Simulation summary

Compound & Space group & System & Method & Remark & Result & measured \\
\hline
CoPtSi$_{4}$(11$\bar{2}$0) & No. 166 & 3.9 Å film & GGA-PBE & - & work function 4.72 eV & - \\
ordered Hf$_{0.5}$Zr$_{0.5}$GeO$_{4}$ & No. 82 & - & GGA-PBE & - & mean electron mass 0.82 electron masses & - \\
CdHg$_{2}$Te$_{3}$(11$\bar{2}$0) & No. 156 & 4.6 Å film & DFT-LDA & - & electron affinity 3.69 eV & - \\
MgZn$_{2}$O$_{3}$ & No. 44 & neutral zinc-on-magnesium antisite defect (ZnMg), under +1% of biaxial strain in the (100) plane ({110} on the underlying cubic axes), 30-atom cell, from the pure elements & BLYP & - & defect formation energy 2.48 eV & - \\
ordered ZnTe$_{0.75}$Se$_{0.25}$ & No. 38 & - & GGA-PBEsol & - & density 5.659 g/cm³; mean distance to the nearest neighbour 2.539 Å; lattice constant a 4.221 Å; lattice constant b 8.438 Å; lattice constant c 11.92 Å; mean distance from Te to its 4 nearest neighbours 2.613 Å & - \\
ordered Hf$_{0.25}$Zr$_{0.25}$Ti$_{0.5}$Se$_{2}$ & No. 10 & arsenic on the selenium site (AsSe) (site 3 of 4), 1 in 16 & PBE+D3(BJ) & - & substitution energy 1.73 eV & - \\
MoCrS2Se2 & P3m1 & - & MACE-MPA-0+D3(BJ) (machine-learned potential) & - & shear modulus (Hill average) 19.88 GPa; Young's modulus (Hill average) 52.57 GPa; elastic constant C11 185.2 GPa; elastic constant C12 51.53 GPa; elastic constant C13 15.25 GPa; elastic constant C33 39.38 GPa & - \\
TaVC2 & R-3m & (10-10) surface, 3.5 Å film & GGA-PBEsol & - & work function 4.02 eV & - \\
Hf3ZrO8 & P2/m & neutral Hf vacancy (site 1 of 2), 24-atom cell, from the pure elements & TPSS & doubtful: it includes the strain energy of another functional's geometry & defect formation energy 17.32 eV & - \\
Y4Hf3SnO14 & R-3m & - & GGA-PBE & - & mean electron mass 0.61 electron masses & - \\
Zr$_{5}$Al$_{2}$C$_{3}$ & No. 12 & phosphorus on the carbon site (PC) (site 2 of 2), 1 in 9 & r²SCAN & doubtful: it includes the strain energy of another functional's geometry & substitution energy 0.04 eV & - \\
Ba$_{4}$BiSb & No. 107 & - & PET-MAD-S 1.6 (machine-learned potential) & - & shear modulus (Hill average) 16.72 GPa; Young's modulus (Hill average) 40.90 GPa; elastic constant C11 45.70 GPa; elastic constant C12 8.54 GPa; elastic constant C13 13.65 GPa; elastic constant C33 61.82 GPa & - \\
BaHgO$_{2}$(11$\bar{2}$0) & No. 166 & 6.3 Å film & MACE-MPA-0+D3(BJ) (machine-learned potential) & - & surface energy 0.57 J/m² & - \\
rock-salt KF(110) & - & 15.0 Å film & HSE06@PBE & - & calculated smallest direct gap 6.669 eV & bulk KF (rocksalt, Fm-3m): band gap 10.7 eV \\
CdZn2O3 & P63mc & - & GGA-PBE & - & calculated gap between filled and empty levels 0.165 eV & - \\
MgIn$_{2}$Se$_{4}$ & No. 166 & sheet, 2 layers & r²SCAN & - & hole mass (harmonic mean over directions) 1.276 m_e & - \\
ordered Ca$_{0.5}$Sr$_{0.5}$O$_{2}$(100) & No. 97 & 12.1 Å film & PET-OMAD-S (machine-learned potential) & - & surface energy 0.99 J/m² & - \\
TaWS$_{2}$Se$_{2}$ & No. 187 & phosphorus on the selenium site (PSe), 1 in 8 & optB88-vdW & doubtful: the cells may differ in a second way, such as a distortion that only some of them made, so their differences needn't come from the stated change & density of states within about 0.4 eV of the Fermi level 0.443 states/eV per atom & - \\
BiSbTe$_{3}$ & No. 160 & sheet, 2 layers & PBEsol+D3(BJ) & - & ionization potential 4.89 eV & - \\
Pd$_{5}$NiTe$_{6}$ & No. 164 & bismuth on the tellurium site (BiTe) (site 2 of 3), 16.7% Bi & GGA-PBE & - & lattice constant a 4.203 Å; lattice constant c 17.00 Å; mean distance from the doped site to its 6 nearest neighbours 2.849 Å; change in volume per atom 0.966 % & - \\
LiGaTe$_{2}$(11$\bar{2}$0) & No. 160 & 19.8 Å film & r²SCAN & - & calculated band gap 0.57 eV & bulk LiGaTe2 (chalcopyrite, I-42d): band gap 2.31 eV \\
NiAl$_{4}$(110) & No. 87 & 17.3 Å film & GGA-PBE & - & work function 4.30 eV & - \\
ordered Ta$_{0.5}$Nb$_{0.5}$ & No. 11 & - & PET-OMAD-S (machine-learned potential) & - & volume 17.6 Å³ per atom & - \\
ordered CuGa$_{0.5}$Al$_{0.5}$O$_{2}$ & No. 164 & cadmium on the gallium site (CdGa), 1 in 4 & HSE & - & calculated widest gap near the Fermi level 2.294 eV; calculated gap between filled and empty levels 0.000 eV; net spin moment of the cell 1 μB; largest spin moment on one atom 0.132 μB & undoped CuGa0.5Al0.5O2 (alloy, R-3m): band gap 2.84 eV (optical absorption) \\